Computed values

PBE run on MnBr2 (manganese(II) bromide), nanosheet, +1.5% equibiaxial in-plane strain finished: maximum site-projected spin moment = 4.452 Bohr magnetons, strain energy per atom = 2.435 meV/atom, average in-plane stress (tensile positive) = 0.579 N/m
r2SCAN run on InCr2Fe3O9 (Cmcm) finished: maximum site-projected spin moment = 4.000 Bohr magnetons
r2SCAN+rVV10 run on CoNi3O4 (Cmmm), +1% uniaxial strain along [001] finished: maximum site-projected spin moment = 2.583 Bohr magnetons
PBE+U run on SrNiInF7 (C2/c) finished: maximum site-projected spin moment = 1.840 Bohr magnetons
PBE run on MgCo4O5 (I-4) finished: maximum site-projected spin moment = 2.481 Bohr magnetons
PBE run on VSeTe, nanosheet, uniaxially strained by +3% along a shortest lattice vector finished: maximum site-projected spin moment = 1.077 Bohr magnetons, strain energy per atom = 5.791 meV/atom, in-plane uniaxial stress (+ tensile, − compressive) = 1.762 N/m
PBE+U run on K4CdNi3F12 (R-3m) finished: maximum site-projected spin moment = 1.830 Bohr magnetons
HSE06 run on Cr2F5 (chromium(II,III) fluoride) (C2/c) finished: maximum site-projected spin moment = 3.044 Bohr magnetons [measured: ordered moment = 2.66 μB (for Cr, 2 K, neutron powder diffraction)]
PBE+U run on Ba2CuMnF9 (P21) finished: maximum site-projected spin moment = 3.850 Bohr magnetons
HSE03 run on Ni4TiGeO8 (F-43m) finished: maximum site-projected spin moment = 1.693 Bohr magnetons
PBE+U run on cubic perovskite potassium manganese fluoride (Pm-3m) finished: maximum site-projected spin moment = 4.538 Bohr magnetons [measured: ordered moment = 5 μB (perovskite, for Mn)]
revPBE run on CoBr2, sheet, +2.4% uniaxial strain along a shortest lattice vector finished: maximum site-projected spin moment = 2.488 Bohr magnetons, strain energy per atom = -0.180 meV/atom, in-plane uniaxial stress (+ tensile, − compressive) = 0.622 N/m
PBE+U run on Ca2TiMnO6 (Fm-3m), fixed Sr2TiMnO6 cell finished: maximum site-projected spin moment = 2.788 Bohr magnetons
PBE+U run on SrLa2Cr2O7 (I4/mmm) finished: maximum site-projected spin moment = 2.850 Bohr magnetons
r2SCAN run on Rb2DyCuCl6 (Fm-3m) finished: maximum site-projected spin moment = 4.671 Bohr magnetons
r2SCAN run on HgMn4V3O12 (R-3) finished: maximum site-projected spin moment = 4.370 Bohr magnetons
HSE06 run on AsVO4 (Cmcm) finished: maximum site-projected spin moment = 1.867 Bohr magnetons
r2SCAN run on gamma-HMnO2, 4 GPa finished: maximum site-projected spin moment = 3.661 Bohr magnetons
r2SCAN run on Li4RuCoO6 (C2) finished: maximum site-projected spin moment = 2.000 Bohr magnetons
r2SCAN run on ordered Cs0.5K1.5CrF6 (P-4m2) finished: maximum site-projected spin moment = 1.950 Bohr magnetons
PBE run on Cu2CoSnS4 (copper cobalt tin sulfide) (Fmm2), under uniaxial strain of +3% in the [001] direction finished: maximum site-projected spin moment = 2.091 Bohr magnetons, strain energy per atom = 2.819 meV/atom, axial stress under uniaxial loading (tensile positive) = 1.531 GPa
LAK run on Ce2YScO6 (P3m1), 2 GPa finished: maximum site-projected spin moment = 0.988 Bohr magnetons
PBEsol run on CrFeCo6Si8 (R3) finished: maximum site-projected spin moment = 0.483 Bohr magnetons
rVV10 run on NiPS3 (nickel phosphorus trisulfide) (C2/m) finished: maximum site-projected spin moment = 1.149 Bohr magnetons [measured: ordered moment = 1.05 μB (for Ni, by neutron diffraction)]
PBEsol run on Ba2NiWO6 (barium nickel tungstate) (Fm-3m) finished: maximum site-projected spin moment = 1.591 Bohr magnetons [measured: ordered moment = 2.3 μB (perovskite, for Ni, neutron diffraction)]
LDA run on Cs2MnTe2 (Ibam), under uniaxial strain of -3% in the [010] direction finished: maximum site-projected spin moment = 4.680 Bohr magnetons
r2SCAN run on CsNiHfF7 (Cmcm) finished: maximum site-projected spin moment = 1.790 Bohr magnetons
PBE+U run on NiTeO4 (P21/c) finished: maximum site-projected spin moment = 1.790 Bohr magnetons
PBE+U run on CsYCoF6 (P21/m) finished: maximum site-projected spin moment = 2.750 Bohr magnetons
LDA (VWN) run on MnZn4 (Im-3m) (remark: not the ground state) finished: maximum site-projected spin moment = 2.566 Bohr magnetons
r2SCAN run on Ag2MnV2F14 (C2/m) finished: maximum site-projected spin moment = 4.490 Bohr magnetons
LDA run on Fe3RhN (Pm-3m) finished: maximum site-projected spin moment = 1.591 Bohr magnetons, νH = 0.272, longitudinal sound velocity vl (polycrystalline) = 6.182 km s⁻¹, isotropic aggregate VS = 3.459 km s⁻¹, Debye temperature from elastic wave velocities = 529.6 K